When SrCaGa [P4/nmm] is calculated with HSE, the calculated band gap is 0.00 eV.
We ran HISS on rhombohedral CdHg6Te7 [R3m, no. 160] and found that its calculated smallest direct gap is 0.400 eV and its hole mass (harmonic mean over directions) is 0.074 m_e.
When IrSbP [P21/c] is calculated with r²SCAN+SOC, the energy of formation is -0.63 eV/atom.
We ran rVV10 on monoclinic ZrIr2SSe5 [Cm, no. 8] (remark: without LO-TO splitting) and found that its top optical phonon is 311 cm-1.
When monoclinic Sn2Pb2S2TeSe [Pm, no. 6] is calculated with v2-sregTM, the hole mass (harmonic mean over directions) is 0.438 m_e.
When monoclinic TaNb3B2C2 [Cm, no. 8] is calculated with HSE, the density of states within about 0.4 eV of the Fermi level is 0.297 states/eV per atom and the highest zone-centre vibration of the computed cell is 667.0 cm⁻¹.
When orthorhombic V3Ag [Cmmm, no. 65] (on the lattice of V3Zn) is calculated with r²SCAN, the phonon-limited resistivity at 300 K is 25.9 μΩ cm.
We ran GGA-PBEsol on post-perovskite MgGeO3 and found that its volume is 9.2 Å³/atom. Experimentally, MgGeO3 (C2/c) has a volume of 10.88 Å³/atom (293 K, diffraction).
When rhombohedral SrZrO3 [R-3c, no. 167] is calculated with HSE06+BSE, the binding energy of the lowest direct exciton is 0.610 eV and the refractive index at 589 nm with excitons is 2.117.
When monoclinic Nb2Ta [C2/m, no. 12] (+1.5% uniaxial strain along [100], other dimensions held) is calculated with HSE, the calculated band gap is 0.00 eV.
When hexagonal LiBa2CuSb2 [P-6m2, no. 187] is calculated with GGA-PBEsol (remark: doubtful: two programs disagree under PBEsol), the mean lattice thermal conductivity at 300 K is 2.378 W/(m K), the lattice thermal conductivity across the c axis at 300 K is 2.542 W/(m K), the lattice thermal conductivity along the c axis at 300 K is 2.050 W/(m K) and the mean lattice thermal conductivity at 300 K with a single isotope of each element is 2.412 W/(m K).
We ran r²SCAN on cubic Zr3As [Pm-3n, no. 223] (remark: doubtful) and found that its phonon-limited resistivity at 300 K is 112.7 μΩ cm.